DFT results

Within r²SCAN+rVV10, Al$_4$CuNi$_2$Pt (P4mm, tetragonal) is found to have a volume of 12.6 Å³ per atom. CoRuSr$_2$Si$_2$ (P$\bar{4}$m2, tetragonal) was studied in r²SCAN-L, where its volume equals 24.1 Å³ per atom. ordered Hf$_2$Mo$_{0.5}$W$_{0.5}$Si$_2$ (P4/m, tetragonal) was studied in PET-OMat-S (machine-learned potential), where its volume equals 16.7 Å³ per atom. Pb$_3$SnAu$_2$Sr$_3$ (Cm, monoclinic) was studied in MACE-MPA-0 (machine-learned potential) (remark: doubtful: this method may have relaxed the cell to another structure than the given one), where its volume equals 31.4 Å³ per atom. Within SevenNet-0 (machine-learned potential), SnSO (P213) is found to have a volume of 16.2 Å³ per atom. GaAg$_2$Ca$_4$ (R$\bar{3}$m, rhombohedral) was studied in r²SCAN+D3(BJ), where its volume equals 27.2 Å³ per atom. Within HSE06, TlHgCsCl$_6$ (P312, trigonal) is found to have a volume of 35.8 Å³ per atom. Within PET-OMat-S (machine-learned potential), Sc$_4$CSe$_3$ (I4/mmm, tetragonal) is found to have a volume of 19.0 Å³ per atom. Within PBEsol, Pt$_4$Rh$_4$V (I4/mmm, tetragonal) is found to have a volume of 14.0 Å³ per atom. In the lab, SnTa3 (Pm-3n) shows a volume of 18.36 Å³/atom (diffraction). Within SG4, A15 SnTa$_3$ is found to have a volume of 18.3 Å³ per atom. In experiments on WSi2 (I4/mmm), the volume is 13.48 Å³/atom (diffraction). hexagonal WSi$_2$ (P6$_2$22, hexagonal) was studied in SCAN, where its volume equals 13.2 Å³ per atom. Ga$_2$Ca$_3$Ge$_2$ (Immm, orthorhombic) was studied in r2SCAN, where its volume equals 24.0 Å³ per atom.